Zr3Mn2Au (space group P4/mmm), (110) surface, 8.9 Å film by PBEsol -> net spin moment 0.35 μB per atom
(010) ordered MgGe₀.₅Si₀.₅O₃ surface (space group P2₁/c), film 10.1 angstroms in thickness by rigid-ion Morse (force field) -> surface formation energy 1.80 J m-2
ordered Mg₀.₄Cd₀.₂Zn₀.₄Te (space group P1), Zn-site In (site 1 of 2), 1 in every 6 substituted by HSE06 -> calculated largest gap near EF 1.429 eV, calculated gap between the highest occupied and lowest unoccupied levels 0.000 eV
RuAl6Si2 (space group P-62m) by PBEsol -> formation energy from the elements -0.21 eV/atom
KBiS₂ (space group P3̄m1) by WC -> calculated largest gap near EF 1.156 eV, calculated gap between the highest occupied and lowest unoccupied levels 1.156 eV; vs measured: KBiS2 (R-3m): optical gap = 1.55 eV (at room temperature, by diffuse reflectance, on a powder)
SnIn2GeP4 (space group Fmm2), neutral Ge vacancy, 32-atom cell by r2SCAN -> N(E) within ~0.4 eV of EF 0.128 states/eV per atom
GaAlS₃ (space group R3c) by PBEsol -> me* 0.17 m₀
Cd₅HgSSe₅ (space group R3), neutral interstitial H atom, 24-site supercell by PBEsol (remark: doubtful: the moment doesn't fit the electron count, so bands are partly filled on this k-mesh) -> net spin magnetisation per cell 0.555 μ_B, maximum site-projected spin moment 0.104 μ_B
Fe₁₅PdB₈ (space group Imm2) by LDA -> N(E) within ~0.4 eV of EF 0.942 states/eV per atom, degree of spin polarisation around EF -12.13 %, maximum site-projected spin moment 1.906 μ_B
(110) RuNi₄ surface (space group I4/m), film 4.0 angstroms in thickness by LDA (remark: doubtful: it includes the strain energy of another functional's geometry) -> surface formation energy 3.32 J m-2
Pd₂AsTe, (112̄0)-oriented film, with a thickness of about 8 Å by LDA -> N(E) within ~0.2 eV of EF 0.474 states/eV per atom
Ge₅Si₂C₉ (space group Pm), neutral C vacancy (site 1 of 9), 32-site supercell by GFN1-xTB (tight binding) -> N(E) within ~0.4 eV of EF 0.200 states/eV per atom
CaY₂Ru, (110)-oriented film, ca. 10 Å thick, in the ordered crystal's own setting, outermost Ca sites occupied by Ba by HSE06 -> calculated E_gap 0.00 eV
MgIrZn₂ (space group I4̄m2) by r2SCAN -> formation energy from the elements -0.30 eV/atom
(110) MnNi₂Al₃ surface (space group P4/mmm), film 5.9 angstroms in thickness by r2SCAN (remark: doubtful: it includes the strain energy of another functional's geometry) -> surface formation energy 1.75 J m-2
ZrRh6Ge4 (space group P-6m2), neutral Zr-on-Ge antisite (9-fold site), 33-atom cell by vdW-DF2 -> N(E) within ~0.4 eV of EF 0.488 states/eV per atom